First-principles data

[r²SCAN] BaSrTi2O6 [P4mm], -1.6% biaxial strain in the (001) plane: elastic strain energy = 6.543 meV/atom, mean in-plane stress σ∥ (positive = tensile) = -5.236 GPa
[PBE] Ti2TaAg3 [P4/mmm, tetragonal] (remark: doubtful: it includes the strain energy of another functional's geometry): formation energy per atom = 0.22 eV/atom
[LDA] RbNa5S6 [Amm2, orthorhombic], +3% (010) biaxial strain, out-of-plane dimension fixed: effective mass of electrons = 0.37 m_0
[PBE] V2Cd9Ga3 [P-3m1]: calculated Eg sampled on the k-grid (possibly larger than the full-zone gap, set to 0 when less than 0.1 eV) = 0.00 eV
[GW (G0W0@PBEsol)] tetragonal zirconia, at 7.5 gigapascals: calculated bandgap energy = 5.63 eV [observed: ZrO2 (tetragonal, P42/nmc) at ambient pressure: band gap 5.8 eV]
[PBEsol+D3+SOC] Al4Se3S [P3m1, trigonal]: calculated minimum vertical band gap = 2.080 eV
[LDA] CuAu-ordered InGaP2, under biaxial strain of -1% in the (001) plane: calculated bandgap energy = 0.98 eV [observed: unstrained Ga0.5In0.5P (alloy, F-43m): band gap 1.9 eV (298 K, direct, random alloy (disordered Ga/In))]
[SevenNet-0 (machine-learned potential)] lutetium chromite [R-3c, rhombohedral]: volume = 11.0 Å³/atom
[PBE] TiO2-II [Pbcn], +0.8% uniaxial strain along [001]: volume = 10.5 Å³/atom [observed: unstrained TiO2 (P42/mnm): volume 10.39 Å³/atom (300 K, diffraction)]
[PBE] GaYN2 [R3m, rhombohedral]: lowest zone-center optical phonon frequency (negative if imaginary) = 105.0 cm^-1
[PBE+D3(BJ)] Be3MgO4 [I-42m, tetragonal], under biaxial strain of -1% in the (100) plane: elastic strain energy = 1.382 meV/atom, mean in-plane stress σ∥ (positive = tensile) = -2.829 GPa
[r²SCAN] TiGeN2O [Cm], +4.5% shear strain between [001] and [010]: hole effective mass (harmonic mean over directions) = 1.368 m_0, elastic strain energy = 2.491 meV/atom, shearing stress = 1.266 GPa
[PBE] SeCrO6 [P4cc, tetragonal], at 2.5 gigapascals: volume = 13.3 Å³/atom
[PBE] Pt4SSe4Te3 [P3m1], +1.5% biaxial strain in the (0001) plane: calculated bandgap energy = 0.00 eV
[PBEsol] Pb2ZnH6 [I4/mmm]: formation energy per atom = 0.34 eV/atom
[PBEsol] AgCuIn4 [I422, tetragonal], +1% strain applied along the [001] axis: calculated bandgap energy = 0.00 eV